Calculated properties

Calculations on La<sub>2</sub>HfZrO<sub>7</sub> [No. 8] (under 5 GPa pressure) with DFT (r2SCAN) yield a volume of 13.2 Å³ per atom. Calculations on KSe8 [I4/mmm] with DFT-PBEsol yield a volume of 33.0 Å³ per atom. With DFT (LDA), we obtain for divanadium pentoxide (V<sub>2</sub>O<sub>5</sub>) [No. 2] (under 3 GPa pressure) a volume of 11.3 Å³ per atom. In the lab, V2O5 (Pmmn) at ambient pressure shows a volume of 12.65 Å³/atom (diffraction). With PET-MAD-S 1.6 (machine-learned potential), we obtain for KIn<sub>3</sub>F<sub>4</sub> [No. 6] a volume of 20.2 Å³ per atom. Calculations on Zn2AlBiO6 [R3] (-2% biaxial strain in the (11-20) plane) with PET-OMat-S (machine-learned potential) yield a volume of 11.1 Å³ per atom. Calculations on MoCu [Pmma] with DFT (r2SCAN) yield a volume of 13.6 Å³ per atom. With r2SCAN+SOC, we obtain for Cu<sub>2</sub>HgGeSSe<sub>3</sub> [No. 8] a volume of 22.3 Å³ per atom. With DFT (r2SCAN), we obtain for PtAu<sub>2</sub> [No. 139] a volume of 16.7 Å³ per atom. With hybrid DFT (HSE06), we obtain for FrPdS<sub>2</sub> [No. 63] a volume of 38.3 Å³ per atom. Calculations on MgZnSSe [No. 25] with DFT-PBEsol yield a volume of 22.4 Å³ per atom. Calculations on HgAl2Se2 [R-3m] with DFT (LDA) (remark: doubtful: it relaxed to a cell whose proportions differ from the given one's by over 8%) yield a volume of 25.1 Å³ per atom. Calculations on YNi<sub>4</sub>Si [No. 65] with DFT (r2SCAN) yield a volume of 13.3 Å³ per atom. With DFT-PBEsol, we obtain for ZnHfN<sub>2</sub> [No. 156] a volume of 11.9 Å³ per atom. With PBEsol+D4+SOC, we obtain for GaB<sub>2</sub>NSb<sub>2</sub> [No. 156] a volume of 15.7 Å³ per atom. With MACE-MPA-0+D3(BJ) (machine-learned potential), we obtain for NaCa<sub>2</sub>PO [No. 123] a volume of 18.6 Å³ per atom. Calculations on La<sub>6</sub>IrO<sub>12</sub> [No. 148] (uniaxial strain ε = +2.4% along [0001]) with DFT-PBEsol yield a volume of 15.8 Å³ per atom. Calculations on Sn3GeS2Se6 [P3m1] (+1.2% uniaxial strain along [1-100]) with r2SCAN+D3(BJ)-ATM yield a volume of 25.0 Å³ per atom. Calculations on HfNbCr4 [F-43m] (+3% biaxial strain in the (110) plane) with MACE-MPA-0 (machine-learned potential) yield a volume of 15.0 Å³ per atom. With hybrid DFT (HSE06), we obtain for TlLiCd<sub>3</sub>O<sub>4</sub> [No. 8] a volume of 15.3 Å³ per atom. With SevenNet-l3i5 (machine-learned potential), we obtain for double perovskite strontium aluminum tantalate [No. 225] a volume of 12.2 Å³ per atom. With DFT (r2SCAN), we obtain for ScNbS4 [P2/c] a volume of 21.3 Å³ per atom. With DFT (r2SCAN), we obtain for GaBNP [No. 156] a volume of 11.8 Å³ per atom. Calculations on Ti<sub>2</sub>MoSi<sub>2</sub> [No. 12] with r2SCAN+SOC yield a volume of 14.7 Å³ per atom. With DFT (r2SCAN), we obtain for Cs<sub>3</sub>HF<sub>2</sub> [No. 164] a volume of 28.6 Å³ per atom.